Simulation summary

Compound & Symmetry & Case & observed & Functional & Volume [Å³ per atom] \\
\hline
ZnPtLu & Pnma & - & - & r2SCAN+rVV10 & 18.2 \\
Bi$_{2}$O$_{2}$S & Pnnm & - & - & r²SCAN & 18.1 \\
BaMg4Ge2 & P42/mnm & - & - & r2SCAN+rVV10 & 24.0 \\
Al$_{3}$BC & P6$_{3}$/mmc & - & - & r²SCAN & 12.1 \\
AlNb$_{2}$B$_{2}$ & Cmmm & - & - & r²SCAN & 12.1 \\
Cs$_{4}$N$_{9}$Br & P4/mbm & - & - & r²SCAN & 24.4 \\
BiCdCs & P2$_{1}$3 & - & - & PBE & 44.8 \\
PbTlDySr & P4mm & - & - & r²SCAN & 30.0 \\
TiBeB & P63/mmc & no spin & - & r²SCAN & 9.7 \\
SnBa$_{3}$S & Pnma & - & - & r2SCAN+rVV10 & 38.6 \\
Mo$_{2}$K$_{2}$O$_{7}$ & P$\bar{1}$ & - & volume 15.79 Å³/atom (diffraction) & r²SCAN & 16.0 \\
VCu$_{3}$Te$_{3}$S & R3m & - & - & r²SCAN & 24.1 \\
LiPd2Cu & P4/mmm & - & - & PBEsol & 12.8 \\
Sr$_{2}$O$_{4}$C & Amm2 & - & - & r²SCAN & 15.1 \\
TiAg$_{2}$Cl$_{6}$ & P$\bar{3}$1m & - & - & r2SCAN+rVV10 & 22.2 \\
3R β-In$_{2}$Se$_{3}$ & - & - & volume 27.85 Å³/atom (diffraction) & r²SCAN & 26.5 \\
Ag$_{2}$TcSc$_{2}$ & P4/mmm & - & - & r²SCAN & 18.1 \\
Hf$_{2}$AcFrO$_{6}$ & Pmn2$_{1}$ & - & - & r²SCAN & 14.9 \\
PdGe$_{2}$ & Cmce & - & - & r²SCAN & 17.4 \\
MoO3·2H2O & Cm & - & - & r²SCAN & 11.0 \\
CsCl-type TlMg & - & - & volume 23.88 Å³/atom (diffraction) & r²SCAN & 23.9 \\
HgAsO$_{3}$ & P$\bar{3}$1m & - & - & r2SCAN+D4 & 15.6 \\
PbRaO$_{3}$ & Pm$\bar{3}$m & - & - & r2SCAN+rVV10 & 16.1 \\
YSi$_{2}$B$_{2}$ & I4/mmm & - & - & r²SCAN & 13.2 \\
orthorhombic CoPrO$_{3}$ & - & - & volume 10.89 Å³/atom (diffraction) & r²SCAN & 10.9 \\
NiCo$_{3}$SiP$_{7}$ & P1 & - & - & r²SCAN & 13.1 \\
Sr3CaAg2O6 & Cm & - & - & r2SCAN+rVV10 & 14.9 \\
Li$_{4}$K$_{2}$Te$_{5}$ & Immm & - & - & r²SCAN & 28.9 \\
CsNaAs2 & C2221 & - & - & r2SCAN+rVV10 & 32.5 \\
Sn$_{3}$Na$_{13}$Te$_{2}$ & I4/mmm & - & - & r²SCAN & 29.2 \\
PdSbPo & R3 & - & - & r2SCAN+rVV10 & 24.9 \\
InMnCuSe$_{2}$ & Cm & - & - & r²SCAN & 22.7 \\